Simulation summary

Tl2TaBr4Cl2 (space group C2/m) by r2SCAN+rVV10 => magnetic moment 0.00 μB per atom
InYSr2Te5 (space group Cmc2_1) by r2SCAN+rVV10 => bulk modulus 35 GPa
Cu2ZnSbS4 (space group I-42m) by DFT (r2SCAN) => unscreened plasma energy of free electrons 1.97 eV, least unscreened plasma energy over polarisations 1.21 eV, lowest plasmon 17.85 eV, interband onset 0.41 eV, sunlight absorbed by an opaque piece 73 %, daylight through a 10 nm film 56 %
ZnRu5Ti4 (space group P4/mmm) by DFT (r2SCAN) => theoretical band gap 0.00 eV
C19H14O2S3 (space group P-1) by r2SCAN+rVV10 shifted to the HSE06 gap => theoretical onset above band gap 0.01 eV, onset of direct absorption at 10 per μm 2.71 eV, direct absorption at 589 nm 0.00 per μm, efficiency of an ideal solar cell 0.5 μm thick by direct absorption 8.8 %
ScTaRh2Bi2 (space group Pmn21) by DFT (r2SCAN) => quadrupole coupling size (Ta) 198 MHz, highest NQR line (Ta) 38.8 MHz
Mn2GeCl6 (space group C2/m) by r2SCAN+U+rVV10 => energy above hull 53 meV/atom, density 3.01 g/cm³
Sn4SbAsTe2 (space group P2/m) by r2SCAN+rVV10 => states at Fermi level with spin-orbit coupling 0.56 per eV per atom
CrSr2Cl6 (space group P2_1/c) by r2SCAN+U+rVV10 => field gradient Vzz (Sr) -2.69 ×10²¹ V/m², field gradient's asymmetry (Sr) 0.76, quadrupole coupling size (Sr) 19.9 MHz, highest NQR line (Sr) 3.15 MHz, field gradient Vzz (Cr) -6.84 ×10²¹ V/m², field gradient's asymmetry (Cr) 0.26
K2SiS3 (space group P-1) by r2SCAN+rVV10 shifted to the HSE06 gap => refractive index at long wavelengths 1.91, electronic permittivity 3.66, refractive index at 589 nm 1.96, birefringence at long wavelengths 0.088, birefringence at 589 nm 0.102, Abbe number 25
V3Sr2O8 (space group C2/m) by r2SCAN+U => magnetic moment 0.23 μB per atom
GeS (space group Cmcm) by r2SCAN+rVV10 => gap slope with pressure -120 meV/GPa, theoretical gap slope with log volume 4.38 eV, theoretical least direct gap slope with log volume 2.15 eV, hydrostatic bulk modulus 36.4 GPa; vs measured: GeS (alpha-SnS type, Pnma): bulk modulus = 40.7 GPa
Ba2AsP (space group Cm) by hybrid DFT (HSE06) => theoretical least direct gap 0.42 eV, theoretical band gap with spin-orbit coupling 0.42 eV, theoretical least direct gap with spin-orbit coupling 0.43 eV
RhK2H2F8 (space group P2_1/c) by DFT (r2SCAN) => other spins edge below the valence band top 0.29 eV, other spins edge above the conduction band bottom 1.90 eV
C34H28O2 (space group P-1) by r2SCAN+rVV10 => electron effective mass 7.50 electron masses
TlBe2PuF8 (space group P-1) by r2SCAN+U => volume 14.7 Å³ per atom
CsSmGeSe4 (space group P212121) by r2SCAN+rVV10 => volume 31.0 Å³ per atom; vs measured: volume = 31.04 Å³/atom (298 K, diffraction)
Y5ZrSb6 (space group C2/m) by r2SCAN+rVV10 => interband ε2 (0.5 eV) 5.4, interband ε2 (0.75 eV) 6.9, interband ε2 (1 eV) 8.8, interband ε2 (1.25 eV) 9.0, interband ε2 (1.5 eV) 10, interband ε2 (2 eV) 14
Ba2Cs2TeO6 (space group C2/m) by r2SCAN+SOC => r2SCAN gap with the coupling 2.70 eV
In9MgLa2 (space group P4/mmm) by DFT (r2SCAN) => width of hyperbolic range 0.00 eV, mean interband ε2 from 800 to 2500 nm 71
Al2Sr (space group P4/nmm) by DFT (r2SCAN) => interband ε2 (3 eV) 14, interband ε2 (5 eV) 4.1
MgPd2Bi (space group P4/mmm) by DFT (r2SCAN) => mean Bader basin volume (Mg) 5.8 Å³, mean Bader basin volume (Pd) 22.7 Å³, mean Bader basin volume (Bi) 22.7 Å³
Co2CaGeC (space group Cmcm) by DFT (r2SCAN) => absorption of a small sphere in water (400 to 700 nm) 15 μm²/μm³, absorption of a small sphere in water (700 to 1350 nm) 5.9 μm²/μm³
Ga4Cu2Zr3 (space group C2/m) by DFT (r2SCAN) => volume 16.8 Å³ per atom
C12H15NO6 (space group P2_1) by r2SCAN+rVV10 shifted to the HSE06 gap => refractive index at long wavelengths 1.65, electronic permittivity 2.72, refractive index at 589 nm 1.68, birefringence at long wavelengths 0.211, birefringence at 589 nm 0.242, Abbe number 33
LaGaSe2 (space group C2) by r2SCAN+rVV10 shifted to the HSE06 gap => refractive index at long wavelengths 3.41, electronic permittivity 11.6, refractive index at 589 nm 4.23, birefringence at long wavelengths 0.277, birefringence at 589 nm 0.456, onset of direct absorption at 1 per μm 1.63 eV
ZrU3Tl3S8 (space group R-3m) by r2SCAN+rVV10 => electrons per atom (filled shells, Zr 4d) 2.6, electrons per atom (filled shells, S 3p) 4.5, band centre from the Fermi level (filled shells, S 3p) -4.04 eV
Al4Fe8U (space group I4/mmm) by DFT (r2SCAN) => mean Bader charge (U) 1.28 e, mean Bader charge (Fe) -0.56 e, mean Bader charge (Al) 0.80 e
Ti5GaGe3 (space group P63/mcm) by DFT (r2SCAN) => electrons per atom (filled shells, Ga 4s) 1.1, band centre from the Fermi level (filled shells, Ga 4s) -6.88 eV, electrons per atom (filled shells, Ga 4p) 2.3, band centre from the Fermi level (filled shells, Ga 4p) -3.51 eV
Hf2SbAs (space group P6_3/mmc) by DFT (r2SCAN) => interband ε2 (3 eV) 14, interband ε2 (5 eV) 9.4
PuU3Cs4S8 (space group R-3m) by r2SCAN+rVV10 => volume 30.1 Å³ per atom
YBr3 (space group R-3) by hybrid DFT (HSE06) => theoretical least direct gap 5.22 eV, theoretical band gap with spin-orbit coupling 4.83 eV, theoretical least direct gap with spin-orbit coupling 5.14 eV